DFT results

LiEuPdSi<sub>2</sub> (space group No. 129) by PBE+U → unit cell dimension a 4.314 Å, unit-cell edge length c 10.45 Å
AgAuF<sub>4</sub> (space group No. 140), +1% equibiaxial strain in (001) by DFT (r2SCAN) → unit cell dimension a 5.761 Å, unit-cell edge length c 10.65 Å, density 7.160 g/cm³, average nearest-neighbor distance 2.049 Å, d<sub>min</sub>(Ag–first shell) 2.493 Å, longest center-to-vertex distance in the Ag coordination polyhedron 2.493 Å [measured: unstrained AgAuF4 (I4/mcm): a = 5.791, c = 10.817 Å (diffraction)]